{"formula": "NbAgCs2Se4", "sg": "Fddd", "xc": "GGA-PBE", "calculated Eg (direct) [eV]": 1.96}
{"formula": "PdRhSe4", "sg": "P2/m", "xc": "r²SCAN", "density ρ [g/cm^3]": 7.20, "cohesive energy per atom [eV per atom]": 3.67, "density of states at the Fermi level [per eV per atom]": 0.27}
{"formula": "KCuNiF6", "sg": "F-43m", "xc": "r²SCAN", "largest atomic magnetic moment [μB]": 1.41, "μ_0M_s [T]": 0.00}
{"formula": "Mo5Ge3C", "sg": "P63/mcm", "xc": "r²SCAN", "density ρ [g/cm^3]": 9.34, "signed distance to the hull of all other phases (positive above) [meV atom⁻¹]": 78, "cohesive energy per atom [eV per atom]": 5.34, "density of states at the Fermi level [per eV per atom]": 0.65}
{"formula": "Ag2AsS2", "sg": "C2/m", "xc": "r2SCAN+rVV10", "ΔEf [eV per atom]": -0.1}
{"formula": "AcNaF4", "sg": "P3", "xc": "r²SCAN", "atomic volume [Å^3/atom]": 15}
{"formula": "SrTiB2O6", "sg": "P-31c", "xc": "r²SCAN", "calculated VBM–CBM gap [eV]": 3.5}
{"formula": "palladous bromide", "sg": "R-3m", "xc": "r2SCAN+rVV10", "ΔEf [eV per atom]": -0.3, "measured": "PdBr2 (P21/c): formation enthalpy -104.2 kJ/mol, or -0.36 eV/atom (298 K)"}
{"formula": "Ca2AsF", "sg": "I-42d", "xc": "r²SCAN", "atomic volume [Å^3/atom]": 22}
{"formula": "SrPt2Al4Sn", "sg": "P4mm", "xc": "GGA-PBE", "atomic volume [Å^3/atom]": 21}
{"formula": "BaNi2Ga2", "sg": "I4/mmm", "xc": "r²SCAN", "calculated VBM–CBM gap [eV]": 0.0}
{"formula": "W4FeCoB4", "sg": "P4/m", "xc": "r²SCAN", "ΔEf [eV per atom]": -0.4}
{"formula": "AgRb2AsS4", "sg": "P-1", "xc": "r2SCAN+rVV10", "density ρ [g/cm^3]": 3.65, "signed distance to the hull of all other phases (positive above) [meV atom⁻¹]": 0, "cohesive energy per atom [eV per atom]": 3.29}
{"formula": "Ir2CoFe", "sg": "P4mm", "xc": "r²SCAN", "density ρ [g/cm^3]": 16.14, "signed distance to the hull of all other phases (positive above) [meV atom⁻¹]": 57, "cohesive energy per atom [eV per atom]": 5.97, "density of states at the Fermi level [per eV per atom]": 0.71}
{"formula": "rubidium sesquioxide", "sg": "R3c", "xc": "r²SCAN", "density ρ [g/cm^3]": 3.72, "signed distance to the hull of all other phases (positive above) [meV atom⁻¹]": -7, "cohesive energy per atom [eV per atom]": 3.02, "density of states at the Fermi level [per eV per atom]": 0.49, "measured": "Rb4(O2)3 (D7_3, I-43d): density 3.53 g/cm³"}
{"formula": "ordered Cs0.5Rb0.5Au", "sg": "Pmmn", "xc": "GGA-PBE", "magnetic moment per atom [μB per atom]": 0.0}
{"formula": "scandium oxide fluoride", "sg": "Pca21", "xc": "HSE06+D3", "calculated VBM–CBM gap [eV]": 6.9}
{"formula": "WMn4N5", "sg": "I-4", "xc": "r²SCAN", "density ρ [g/cm^3]": 6.50, "cohesive energy per atom [eV per atom]": 5.06, "density of states at the Fermi level [per eV per atom]": 0.34}
{"formula": "calcium metagermanate", "sg": "R-3c", "xc": "HSE", "calculated Eg (direct) [eV]": 3.83}
{"formula": "Tl3B2Cl9", "sg": "P-1", "xc": "r2SCAN+rVV10", "magnetic moment per atom [μB per atom]": 0.0}
{"formula": "Zr2AgB2", "sg": "P63/mmc", "xc": "r²SCAN", "atomic volume [Å^3/atom]": 15}
{"formula": "LiF", "sg": "P-6m2", "xc": "HSE", "calculated Eg (direct) [eV]": 11.50, "measured": "LiF (NaCl structure, Fm-3m): band gap 13.6 eV"}
{"formula": "vacancy-ordered double perovskite rubidium hexabromopalladate(IV)", "xc": "r2SCAN+rVV10", "atomic volume [Å^3/atom]": 30, "measured": "volume 27.94 Å³/atom (diffraction)"}
{"formula": "CoAlO4H2", "sg": "Pmn21", "xc": "HSE", "calculated VBM–CBM gap [eV]": 3.6}